| Formula | Symmetry | System | measured | Theory | Mean atomic volume [Å³/atom] |
|---|---|---|---|---|---|
| Mg1 Pb5 Te7 Zn1 | No. 160 | - | - | r2SCAN+rVV10 | 40.2 |
| 8H-ZnS | No. 186 | (101̄0)-plane biaxial strain: -3.6% | unstrained ZnS (8-layer polytype, P63mc): volume = 19.71 Å³/atom (diffraction) | r²SCAN | 18.8 |
| Cs1 F6 Li1 Pb1 | No. 149 | - | - | PBEsol+D3 | 18.7 |
| Sc2HfN | Immm | -2.4% biaxial strain in the (001) plane | - | PET-OMat-S (machine-learned potential) | 17.5 |
| Ga4 La2 Lu3 Zr1 | No. 21 | - | - | r²SCAN | 25.4 |
| antiperovskite Y3TlC | Pm-3m | - | - | GGA-PBEsol | 23.0 |
| In2 Sn1 Te5 | No. 1 | - | - | r²SCAN | 40.5 |
| Al5 P2 Sb3 | No. 5 | - | - | PET-MAD-S 1.6 (machine-learned potential) | 25.5 |